Calculated properties

PBE+D3 gives Ga2NP [P3m1] (-3% biaxial strain in the (0001) plane) a D(E) averaged from about 0.2 eV below to about 0.2 eV above E$_{F}$ of 0.095 states/eV per atom.
RPBE gives the indium gallium selenide InGaSe$_{2}$ [I222, #23] an E$_{form}$ of -0.51 eV per atom.
PBE0@PBE gives RbSbF$_{6}$ [R$\bar{3}$, #148] a calculated direct band gap of 8.268 eV.
GGA-PBEsol gives Mg3ZnSe4 [Cmmm] an arithmetic mean of the Voigt and Reuss shear moduli of 39.09 GPa, a Young's modulus E in the Hill approximation of 98.42 GPa, a polycrystalline Poisson's ratio ν (Hill average) of 0.259, a polycrystalline longitudinal sound velocity of 5.021 km s⁻¹ and a polycrystalline transverse sound velocity of 2.865 km s⁻¹.
PET-OMat-S (machine-learned potential) gives Zr4VN5 [R-3m] a bulk elastic modulus of 238 GPa.
GGA-PBE predicts that Y2MnFeO6 [P4/mmm] has a D(E) averaged from about 0.2 eV below to about 0.2 eV above E$_{F}$ of 0.300 states/eV per atom, a spin polarization near the Fermi level of -45.18 % and a maximum site-projected spin moment of 3.006 μB.
SCAN gives Heusler LiAg$_{2}$In (-1% uniaxial deformation along [111]) a D(E) averaged from about 0.2 eV below to about 0.2 eV above E$_{F}$ of 0.266 states/eV per atom and a Fermi velocity averaged over the Fermi surface of 12.97 10⁵ m/s.
r²SCAN predicts that TaNbSe$_{2}$Te$_{2}$ [P$\bar{6}$m2, #187] has a calculated VBM–CBM gap of 0.00 eV.
MS2 gives SiC [P$\bar{6}$m2, #187] (remark: doubtful: it includes the strain energy of another functional's geometry) an E$_{form}$ of 1.16 eV per atom. Experimentally, SiC (F-43m) has a formation enthalpy of -73.1 kJ/mol (give or take 0.033, at 298 K).
r²SCAN gives K6ZnTe4 [P63mc] an average electron effective mass of 0.31 m_e.
GGA-PBEsol gives a nanosheet of SnSSe (remark: doubtful: it includes the strain energy of another functional's geometry) an E$_{form}$ of -0.38 eV per atom.
r²SCAN gives the Mn-Fe-Pd-Ni compound MnFe$_{2}$Pd$_{3}$Ni$_{6}$ [Pmm2, #25] a D(E) averaged from about 0.4 eV below to about 0.4 eV above E$_{F}$ of 0.534 states/eV per atom, a spin polarization near the Fermi level of -49.47 % and a maximum site-projected spin moment of 3.892 μB.
GGA-PBEsol gives a nanosheet of molybdenum sulfide MoS$_{2}$ an electron affinity of 4.18 eV.
GGA-PBE gives CoF2 [P42/mnm] (remark: doubtful) an average electron effective mass of 9.30 m_e.
GGA-PBEsol gives BaSrZr2O6 [Fm-3m] (+0.8% biaxial strain in the (111) plane) a strain energy of 1.524 meV/atom and an average in-plane stress (tensile positive) of 2.311 GPa.
GW (G0W0@PBE) gives Mo$_{2}$SeTe$_{3}$ [P3m1, #156] (+1% uniaxial deformation along [0001]) a calculated VBM–CBM gap of 0.98 eV.